Calculated properties

Q: What does r²SCAN give for SrCa6La (C2/m)?
A: The mean atomic volume is 44.6 Å³ per atom.

In experiments on HoRu2Si2 (I4/mmm), the volume is 16.37 Å³/atom (diffraction).
Q: What does r²SCAN give for HoRu2Si2 (I4/mmm)?
A: The mean atomic volume is 16.4 Å³ per atom.

Q: What does r²SCAN give for Na2TiTe3O12 (C2/m)?
A: The mean atomic volume is 14.4 Å³ per atom.

Experimentally, C6H18I2N2 (P21/c) has a volume of 10.96 Å³/atom (295 K, diffraction).
Task: estimate the r2SCAN+rVV10 result for C6H18I2N2 (P2_1/c).
Answer: mean atomic volume 10.5 Å³ per atom

Q: What does r2SCAN+rVV10 give for FrNpBr6 (R-3m)?
A: The mean atomic volume is 37.5 Å³ per atom.

Q: What does r²SCAN give for Ca3Zn4Al2 (C2/m)?
A: The mean atomic volume is 21.7 Å³ per atom.

Q: What does r²SCAN give for MgTiCu2 (Fm-3m)?
A: The mean atomic volume is 14.4 Å³ per atom.

Q: What does r2SCAN+rVV10 give for Ba2OS (Pnma)?
A: The mean atomic volume is 29.7 Å³ per atom.

Task: estimate the r²SCAN result for NaHgBF4 (C2/m).
Answer: mean atomic volume 15.7 Å³ per atom

Q: What does r2SCAN+U give for Na2FeO4 (Cmcm)?
A: The mean atomic volume is 13.4 Å³ per atom.

Task: estimate the r²SCAN result for Ti4V2Sn3C3 (C2/c).
Answer: mean atomic volume 14.4 Å³ per atom

Q: What does r²SCAN give for Ti6V7 (R-3m)?
A: The mean atomic volume is 15.1 Å³ per atom.